First-principles data

LiYTe₂ (I4₁/amd) | LDA | lowest optical-branch frequency at the BZ center (negative for an imaginary mode): 44.07 1/cm
SrMgZn₂Ge₂ (P-3m1), (0001) biaxial strain, ε = -2.4% | GGA-PBEsol | lowest optical-branch frequency at the BZ center (negative for an imaginary mode): 49.06 1/cm
ordered Mg₀.₅Zn₀.₅SiSb₁.₅P₀.₅ (P1), +1.6% uniaxial deformation along [001] | PET-MAD-S 1.6+D3(BJ) (machine-learned potential) | lowest optical-branch frequency at the BZ center (negative for an imaginary mode): 60.93 1/cm
α-cristobalite GeO₂, +1.5% uniaxial deformation along [100] | GGA-PBEsol | lowest optical-branch frequency at the BZ center (negative for an imaginary mode): 67.72 1/cm | average ε_∞: 2.963 | n_avg (long-wavelength limit, mean over directions): 1.721; vs measured: unstrained GeO2 (P42/mnm): electronic permittivity = 4.1 (in the basal plane); unstrained GeO2 (quartz, P3121): refractive index = 1.735